At the DFT (r2SCAN) level, Li3Fe2CrO6 (C2/m) shows an energy of formation of -2.06 eV per atom.
At the DFT (r2SCAN) level, LuRh2Tl (Fm-3m) shows an energy of formation of -0.62 eV per atom.
At the DFT (r2SCAN) level, Ti4C3P (R-3m) shows an energy of formation of -1.02 eV per atom.
According to DFT (r2SCAN), Pd3Ge (I4/mcm) has an energy of formation of -0.42 eV per atom.
According to r²SCAN+rVV10, MgPtIn (Pnma) has an energy of formation of -0.64 eV per atom.
According to DFT (r2SCAN), YMnB (P4/nmm) has an energy of formation of -0.32 eV per atom.
According to DFT (r2SCAN), Ti7W(CO3)16 (P-1) has an energy of formation of -1.91 eV per atom.
According to DFT (r2SCAN), NdPd3Si2 (Imma) has an energy of formation of -0.83 eV per atom.
At the DFT (r2SCAN) level, CoGa2Al6 (P-62m) shows an energy of formation of -0.12 eV per atom.
At the DFT (r2SCAN) level, Nb5Ga4 (P63/mcm) shows an energy of formation of -0.42 eV per atom.
According to r²SCAN+rVV10, AgCu2AsTe4 (I-42m) has an energy of formation of -0.02 eV per atom.
According to DFT (r2SCAN), Ba8Ta7WO16N8 (P4mm) has an energy of formation of -2.55 eV per atom.
At the DFT (r2SCAN) level, Ta3GeC2 (P63/mmc) shows an energy of formation of -0.55 eV per atom.
At the DFT (r2SCAN) level, magnesium antimonate (MgSb2O6) (P-31m) shows an energy of formation of -1.88 eV per atom. When MgSb2O6 (P42/mnm) is measured, the formation enthalpy is -1733 kJ/mol (at 298 K, from the Gibbs energy and entropy).
At the DFT (r2SCAN) level, NbVC2 (R-3m) shows an energy of formation of -0.54 eV per atom.
According to DFT (r2SCAN), Sc3PbS (Cmcm) has an energy of formation of -1.15 eV per atom.